{"compound": "La4GeP2Se", "space_group": "#74", "method": "vdW-DF-C09", "remark": "doubtful: it includes the strain energy of another functional's geometry", "energy of formation [eV/atom]": -1.55}
{"compound": "InAl4P2As3", "space_group": "#44", "system": "on the lattice of InGa4P2As3", "method": "PBEsol", "mean electron mass [m_e]": 0.33}
{"compound": "Ba4Bi2S", "space_group": "I4/mmm", "system": "at 4.5 GPa", "method": "r2SCAN+D4", "mean electron mass [m_e]": 0.37}
{"compound": "MnRuRhGe", "space_group": "F-43m", "method": "PBEsol+DMFT", "largest lasting moment of a d shell in the paramagnet [μB]": 3.665, "largest instantaneous moment of a d shell [μB]": 3.811}
{"compound": "Co5Pt2", "space_group": "C2/m", "method": "BEEF-vdW", "density of states within about 0.2 eV of the Fermi level [states/eV per atom]": 1.004, "spin polarisation near the Fermi level [%]": -73.21, "largest spin moment on one atom [μB]": 1.757}
{"compound": "PtZn", "space_group": "#59", "method": "PBEsol", "density [g/cm³]": 15.16, "mean distance to the nearest neighbour [Å]": 2.607, "lattice constant a [Å]": 2.767, "lattice constant b [Å]": 3.853, "lattice constant c [Å]": 5.352, "mean distance from the Pt site to its 12 nearest neighbours [Å]": 2.742}
{"compound": "Rb2GeBr3Cl2I", "space_group": "#8", "system": "Cm order with 50% unlike pairs", "method": "PBE0", "median energy of the optical transitions [eV]": 8.987}
{"compound": "TlIF6", "space_group": "#166", "method": "PET-MAD-S 1.6 (machine-learned potential)", "remark": "without LO-TO splitting", "top optical phonon [cm-1]": 582}
{"compound": "SrNbNO2", "space_group": "P4mm", "method": "HSE06", "calculated band gap [eV]": 3.14, "measured": "SrNbNO2 (perovskite, I4/mcm): band gap 1.8 eV (powder, UV-vis diffuse reflectance spectroscopy)"}
{"compound": "Xe", "space_group": "Fm-3m", "system": "at 8 GPa", "method": "PBEsol+D3", "calculated smallest direct gap [eV]": 6.553, "measured": "Xe (solid, Fm-3m) at ambient pressure: band gap 9.3 eV (55 K)"}
{"compound": "SO2", "space_group": "Aea2", "method": "r2SCAN+D3(BJ)", "calculated smallest direct gap [eV]": 3.611}
{"compound": "Al2Ge3", "space_group": "#69", "method": "PBEsol", "density of states within about 0.2 eV of the Fermi level [states/eV per atom]": 0.455}